Calculated properties

According to OFR2, Al<sub>3</sub>RhIr<sub>2</sub>Zr<sub>3</sub> (P-62m, No. 189) has a volume of 17 A^3/atom. According to PET-OMat-S (machine-learned potential), BiLaRb<sub>2</sub>S<sub>4</sub> (P2/m, No. 10) (at 1 GPa) has a G<sub>VRH</sub> of 22.25 GPa, an E<sub>Hill</sub> of 56.64 GPa, a Hill-averaged Poisson ratio of 0.273, a speed of sound (longitudinal, polycrystalline) of 3.953 km/s, a transverse sound velocity v<sub>t</sub> of the polycrystalline aggregate of 2.210 km/s and a Debye temperature (elastic) of 237.1 K. At the r²SCAN+D3(BJ)+SOC level, C<sub>6</sub>H<sub>3</sub>Br<sub>3</sub> (C2/c, No. 15) (remark: doubtful) shows an effective mass of electrons of 1.29 m_0. At the SCAN level, Y<sub>2</sub>Ba<sub>2</sub>O<sub>5</sub> (C2/m, No. 12) (remark: doubtful: it includes the strain energy of another functional's geometry) shows an E<sub>f</sub> of -3.4 eV per atom. At the PBEsol level, BaYAg4 (F-43m) (on the lattice of BaYPt4) shows an optical reflectivity at a wavelength of 589 nm of 66.97 %, an optical constant n at 589 nm of 1.896, an Im(ñ) at 589 nm of 3.818, an optical constant n at 193 nm of 1.245 and an Im(ñ) at 193 nm of 1.800. At the rVV10 level, C8H6N2O2S4 (P-1) shows a calculated direct gap E<sub>g</sub>,dir of 1.099 eV. At the SOGGA level, TaAs<sub>2</sub> (C2/m, No. 12) (uniaxial ε_[010] = +3%, ε<sub>⊥</sub> = 0) shows a strain energy of 11.31 meV per atom and a uniaxial stress σ (positive in tension) of 6.771 GPa. According to r²SCAN, AlCr (Fd-3m, No. 227) (+1.5% (110) biaxial strain) has a volume of 14 A^3/atom. At the PBEsol+DMFT level, CrSe (I-4m2, No. 119) shows a largest paramagnetic-state d-shell local moment at long times of 3.973 Bohr magnetons and a maximum instantaneous local moment of a d shell of 4.095 Bohr magnetons. According to SevenNet-l3i5 (machine-learned potential), Cu<sub>3</sub>CoTi<sub>4</sub> (I4mm, No. 107) (+0.8% (001) biaxial strain) has a strain energy of 0.880 meV per atom and an average of the two in-plane principal stresses (tension taken as positive) of 1.261 GPa. Experimentally, PtNb3 (Pm-3n) has a volume of 17.13 Å³/atom (diffraction). At the PET-OMat-S (machine-learned potential) level, A15 PtNb<sub>3</sub> (Pm-3n, No. 223) shows a volume of 18 A^3/atom. At the LDA level, ZnMgC (P4<sub>2</sub>22, No. 93) shows a reciprocal of the direction-averaged inverse hole effective mass of 0.177 m_0 and a median of the energy distribution of optical transitions of 3.963 eV.